Computed values

Calculations on the As(S) defect (site 1 of 3) in Hf₂ZrS₆ (P3̄m1, trigonal) (1/24 substitution) with r2SCAN+D3(BJ)-ATM yield a ΔE_sub of 3.04 eV.

Calculations on a nanosheet of rhombohedral antimony triiodide (2-layer slab) with HSE06 yield a theoretical Eg of 2.71 eV. Experimentally, bulk SbI3 (R-3) has a band gap of 2.1 eV (single crystal, 295 K, optical absorption).

Calculations on a neutral Sn-on-S antisite (site 2 of 3) in Sn2S3Te (P3m1) (24-atom cell, from the pure elements) with PET-OMAD-S (machine-learned potential) (remark: doubtful: it includes the strain energy of another functional's geometry) yield an E_f of 0.92 eV.

Calculations on Ni2B (I4/mcm) with PBE yield a density of states N(E) averaged over approximately EF ± 0.4 eV of 0.634 states/eV per atom.

With r2SCAN, we obtain for a (112̄0)-oriented PbSiGe₂ surface (P3m1, trigonal) (8.3 Å thick film) an ionization energy of 4.80 eV.

Calculations on the Cl(S) defect (next to 3 Sn) in TiSnS₄ (P3̄m1, trigonal) (25% Cl-doped) with LDA yield a theoretical energy gap between occupied and unoccupied states of 0.000 eV.

With PBEsol, we obtain for YGaAl₂O₆ (R32, rhombohedral) (remark: doubtful) a reciprocal of the direction-averaged inverse hole effective mass of 0.801 m_0.

With PBEsol, we obtain for a neutral N vacancy (next to 1 Ge and 2 Si) in GeSiN2O (Cm) (30-atom cell) an average outward relaxation of the first-neighbor shell around the defect of -0.066 Å and a largest displacement magnitude among host-lattice atoms of 0.419 Å.

With SevenNet-0 (machine-learned potential), we obtain for Si2GeC (P63mc) (remark: doubtful: it relaxed to a cell whose proportions differ from the given one's by over 8%) a V/N of 14.8 Å3/atom.

With PBE, we obtain for LiErO₂ (I4₁/amd, tetragonal) a total magnetic moment per atom of 0.75 μB per atom.

With HSEsol, we obtain for the V(Ge)⁰ defect in ordered Sn₀.₅Ge₀.₅O (P4/nmm, tetragonal) (32-atom supercell) a theoretical widest band gap in the vicinity of the Fermi level of 0.882 eV and a theoretical energy gap between occupied and unoccupied states of 0.000 eV.

With PBE, we obtain for ordered Ba₀.₅Sr₀.₅Hf₀.₅Ti₀.₅O₃ (Pmmm, orthorhombic) (remark: doubtful: the cell and its end members may not have kept one structure) an enthalpy of mixing ΔH_mix from the Amm2 end members BaSrTi₂O₆ and BaSrHf₂O₆ of 13.62 meV/atom.

With PET-OMat-S (machine-learned potential), we obtain for a nanosheet of 1T-tantalum disulfide (1 monolayer) (remark: doubtful: it includes the strain energy of another functional's geometry) a formation energy of -1.04 eV atom⁻¹.

Calculations on a nanosheet of Sn₂BiNbO₆ (R3, rhombohedral) (1 monolayer) with HSE06@PBE yield an ionization energy of 6.05 eV.

Calculations on a nanosheet of MgP₂SnS₆ (C2, monoclinic) (2-layer slab) with r2SCAN+rVV10 yield an average nearest-neighbor distance of 2.176 Å, a vertical height h between the lowest and highest atoms of 9.937 Å and an average layer-to-layer distance of 6.571 Å.

Calculations on the V(Al)⁰ defect in SrAl₂B₂O₇ (R32, rhombohedral) (36-atom supercell) with revTPSS yield a theoretical widest band gap in the vicinity of the Fermi level of 3.587 eV and a theoretical energy gap between occupied and unoccupied states of 0.050 eV.